| crystal | symmetry | system | observed | theory | remark | result |
|---|---|---|---|---|---|---|
| LiFeNbO4 | Imma | -2.4% uniaxial strain along [100] | - | LDA | - | largest spin moment on one atom 3.307 μB; energy relative to the unstrained cell 2.032 meV/atom; uniaxial stress, positive in tension -2.420 GPa |
| Ba3ZrTi2O9 | P4/mmm | - | - | r2SCAN | doubtful | hole mass (harmonic mean over directions) 1.293 m_e |
| Fe2Co3Au3 | Pmmm | at 8 GPa | - | PET-OMat-S (machine-learned potential) | - | volume 13.2 Å³ per atom |
| α-Al2O3 | - | - | volume = 8.50 Å³/atom (diffraction) | WC | - | volume 8.6 Å³ per atom |